Simulation summary

compound, symmetry, case, method, remark, result, observed
monoclinic F8Mn3Ni, No. 10, "neutral Ni on the Mn site (NiMn) (site 2 of 2), 24-atom supercell", GGA-PBEsol, -, average outward breathing displacement of the defect's nearest neighbours -0.071 Å; maximum host-atom displacement 0.085 Å, -
tetragonal LaPdRuSn2, No. 119, "(1 0 0) face, 6.7 Å thick film", GGA-PBE, -, surface energy γ 1.03 J m-2, -
tetragonal zircon BiO4V, No. 141, "(1 1 0) face, 5.2 Å thick film", GGA-PBE, -, nearest-neighbor distance averaged over all atoms 1.812 Å; geometric slab thickness excluding atomic radii 4.539 Å; minimum atomic pair distance r_min 1.664 Å, -
B1 PbS, -, -, DFT-LDA, -, cell volume per atom 24.5 Å3/atom, "volume 26.06 Å³/atom (250 K, diffraction)"
bcc Mo, -, "(1 1 0) face, 19.8 Å thick film", optB88-vdW, doubtful: it includes the strain energy of another functional's geometry, surface energy γ 3.08 J m-2, Mo (Im-3m): mean surface energy 3 J/m²
half-Heusler PtSnZr, -, -, HSE, -, calculated largest eigenvalue gap in the neighborhood of the Fermi level 1.344 eV; calculated energy gap between occupied and unoccupied states 1.344 eV, -
C14 TaCo2, P63/mmc, -, GGA-PBE, -, formation enthalpy -0.22 eV per atom, -
tetragonal ordered Al0.5Ga0.5N, No. 115, "(1 0 0) face, 11.0 Å thick film", GGA-PBE, -, conduction band minimum below the vacuum level 3.55 eV, -
trigonal ordered In0.5Ga0.5As, No. 156, -, RPBE, -, calculated band-gap energy 0.00 eV, "In0.5Ga0.5As (alloy, F-43m): band gap 0.81 eV"
monoclinic ordered InTe0.125S0.125Se0.75, No. 8, -, PBE+D3(BJ), -, a-axis length 34.13 Å; lattice parameter b 4.056 Å; cell parameter along the c axis 7.014 Å, -
FeB-type HfSi, -, -, LDA (VWN), -, N(E) within ~0.2 eV of EF 0.234 states/eV per atom, -
monoclinic IrPtSi2, No. 11, "neutral Pt on the Ir site (PtIr), 32 atoms per supercell, pure elements as reference", GGA-PBEsol, -, formation energy E_f 0.09 eV, -
rhombohedral ordered AlP0.5As0.5, No. 160, "(11-20) face, 11.9 Å thick film", HSEsol, -, calculated band-gap energy 1.75 eV, -
trigonal ordered HfS0.5SeTe0.5, No. 156, "neutral S on the Te site (STe), 24-atom supercell", r2SCAN+D3(BJ), -, average outward breathing displacement of the defect's nearest neighbours -0.081 Å; maximum host-atom displacement 0.083 Å, -
Cr, -, "(001) slab, ca. 10 Å thick, outermost chromium exchanged for nickel", GGA-PBE, doubtful, vacuum work function 4.61 eV, -
MnP-type PdSn, -, -, GGA-PBEsol, -, calculated band-gap energy 0.00 eV, "band gap 0 eV (B31, a metal, no gap)"